First-principles data

We ran PBE on CoNi2Cu2 (R3m) ((0001)-plane biaxial strain: -1.5%) and found that its computed bandgap is 0.00 eV.
We ran PBE on rock salt VC (remark: without LO-TO splitting) and found that its top zone-centre optical mode is 540 cm-1.
When monoclinic HfO2 is calculated with PBEsol, the directionally averaged hole effective mass (harmonic mean) is 2.551 m_e.
When BaSrMn2O6 (P-6m2) (AFM stacking of FM (0001) layers) is calculated with PBEsol, the maximum local spin moment is 2.384 Bohr magnetons and the energy referenced to the solution from a ferromagnetic initial guess is -294.5 meV per Mn atom.
We ran r²SCAN+D3(BJ) on ScTaO4 (C2/c) and found that its relative energy E_rel (reference: P-4m2 structure) is -89.35 meV atom⁻¹.
When GeSiCSn (Pmn2_1) (-1% axial strain in the [001] direction) is calculated with MACE-MPA-0 (machine-learned potential), the energy difference ΔE with respect to the unstrained lattice is 0.408 meV atom⁻¹ and the tension-positive uniaxial stress is -0.685 GPa.
When SnZnO2 (P4mm) (under 2 GPa) is calculated with HSEsol, the computed bandgap is 1.64 eV.
When Al2SeS (P3m1) (+1.5% biaxial strain in the (0001) plane) is calculated with r²SCAN+D3(BJ), the computed smallest direct gap is 2.653 eV.
We ran MS2 on Ti2TaNbO8 (C2/m) and found that its DOS within ~0.4 eV of EF is 0.381 states/eV per atom, its near-EF spin polarization is 58.88 % and its maximum local spin moment is 0.592 Bohr magnetons.
We ran PBE on Ga5AlN6 (Cm) (remark: doubtful: it includes the strain energy of another functional's geometry) and found that its formation energy per atom is -0.60 eV atom⁻¹.
We ran PBEsol on LuIn3 (Pm-3m) and found that its lowest Γ-point phonon frequency excluding acoustic modes (imaginary reported as negative) is 90.11 cm-1.
When TlInS3 (R3m) ((0001)-plane biaxial strain: +2%) is calculated with PBE+D3(BJ), the computed bandgap is 0.00 eV.
When Ga3Ge (C2/m) is calculated with PBEsol, the DOS within ~0.2 eV of EF is 0.408 states/eV per atom.
We ran LDA on thortveitite-type Mn2P2O7 ((100)-plane biaxial strain: +0.5%) and found that its maximum local spin moment is 4.367 Bohr magnetons, its energy difference ΔE with respect to the unstrained lattice is 0.287 meV atom⁻¹ and its half-trace of the in-plane stress tensor (compression negative) is 1.028 GPa.
When zinc blende GaAs is calculated with r2SCAN, the average volume per atom is 22.9 Å3/atom. Measurements on it find a volume of 22.59 Å³/atom (diffraction).
We ran revPBE on Cr4MoN5 (P-6m2) and found that its DOS within ~0.2 eV of EF is 0.739 states/eV per atom.
When PbGeCO6 (P2) (under 7.5 GPa) is calculated with PBE, the average volume per atom is 12.8 Å3/atom.
We ran r2SCAN on HfPtNi2Si4 (Pm) and found that its formation energy per atom is -0.48 eV atom⁻¹.
When Ga3AlAs3Sb (Pm) is calculated with PBEsol, the average volume per atom is 24.2 Å3/atom.
When CuPt-ordered In2AsSb (R3m) is calculated with PBE, the average volume per atom is 33.0 Å3/atom.
We ran PBE on GeSi5C2 (Pmm2) (under biaxial strain of +1% in the (001) plane, other dimensions fixed) and found that its DOS within ~0.2 eV of EF is 0.065 states/eV per atom, its energy difference ΔE with respect to the unstrained lattice is 2.321 meV atom⁻¹ and its half-trace of the in-plane stress tensor (compression negative) is 2.727 GPa.
We ran PBE on BaSrAl7Ge (P4mm) ((001)-plane biaxial strain: +1%) and found that its strain component in the direction normal to (001) is -0.708 %.
When MoSeTe (R3m) is calculated with LDA, the computed bandgap is 0.51 eV.
When In3PAsSb (Cm) is calculated with PBEsol (remark: doubtful: it includes the strain energy of another functional's geometry), the formation energy per atom is -0.11 eV atom⁻¹.